DFT results

orthorhombic Co3Ge2 [Pmma]
functional: r2SCAN
atomic volume: 12.5 Å³/atom

orthorhombic MgIrO4 [Cmmm]
functional: r2SCAN
atomic volume: 10.8 Å³/atom

cubic Th2C [Fd-3m]
functional: r2SCAN
atomic volume: 25.0 Å³/atom

β-V2O5 [P21/m]
functional: r2SCAN+D4
atomic volume: 11.3 Å³/atom
experiment: V2O5 (Pmmn): volume 12.80 Å³/atom (292 K, diffraction)

monoclinic LaB3O6 [C2/c]
functional: r2SCAN
atomic volume: 10.6 Å³/atom
experiment: volume 10.60 Å³/atom (diffraction)

In2AlP3 [Imm2]
functional: r2SCAN+rVV10
atomic volume: 23.6 Å³/atom

orthorhombic Zn2InSbN4 [Pmn2_1]
functional: HSE06
atomic volume: 13.5 Å³/atom

tetragonal Pd2Si [I4/mmm]
functional: r2SCAN
atomic volume: 15.3 Å³/atom
experiment: Pd2Si (P-62m): volume 13.94 Å³/atom (diffraction)